formula, symmetry, system, method, remark, result, experiment
cubic caesium hexafluorosilicate, Fm-3m, biaxially strained by -2% in the (111) plane, GW (G0W0 from PBEsol), -, theoretical minimum direct band gap 10.83 eV, -
MgPo, F-43m, -, HSE, -, theoretical minimum direct band gap 1.825 eV; hole eff. mass (directional harmonic avg.) 0.276 mₑ; GH 11.32 GPa; Hill Young's modulus EH 30.36 GPa; elastic stiffness constant C11 41.22 GPa; elastic stiffness constant C12 27.25 GPa, -
orthorhombic TiBr2Cl, Amm2, biaxially strained by -0.5% in the (100) plane, rev-vdW-DF2, doubtful: the gap is so narrow that the bands may be crossed or inverted, theoretical minimum direct band gap 0.121 eV, -
In2O3, Cmcm, -, GW (G0W0 from r2SCAN), -, theoretical minimum direct band gap 1.693 eV, In2O3 (Ia-3): band gap = 2.7 eV
tetragonal zinc tin trioxide, P4/mbm, -, WC, -, theoretical minimum direct band gap 0.764 eV, "ZnSnO3 (R-3): band gap = 3.7 eV (powder, optical absorption)"
K2LaNb5O15, P4/mbm, "-3.6% biaxial strain in the (001) plane, other dimensions held", BEEF-vdW, -, theoretical minimum direct band gap 2.310 eV, -
In5P2As3, I-4m2, +0.8% biaxial strain in the (110) plane, revPBE0, "doubtful: the k-mesh, or the interpolation on it, may be too coarse", theoretical minimum direct band gap 1.232 eV, "In5P2As3 (alloy, F-43m): band gap = 0.79 eV (film, 77 K, photoluminescence)"
orthorhombic ordered Al2Se2Te0.5S0.5, Pmm2, -, GW (G0W0 from r2SCAN), -, theoretical minimum direct band gap 3.986 eV, -
Ga2Al4P3Sb3, P-4m2, -, LDA, -, theoretical minimum direct band gap 0.386 eV, -
hexagonal trifluoroarsine, P63/mmc, -, HSE, -, theoretical minimum direct band gap 4.951 eV; median optical transition energy 8.245 eV, -
hexagonal Ba2SrBr6, P-62m, -, DD-RSH-CAM, -, theoretical minimum direct band gap 5.886 eV, -
vacancy-ordered double perovskite Cs2PtCl6, Fm-3m, -, DSH, -, theoretical minimum direct band gap 5.140 eV, optical gap = 2.16 eV (powder)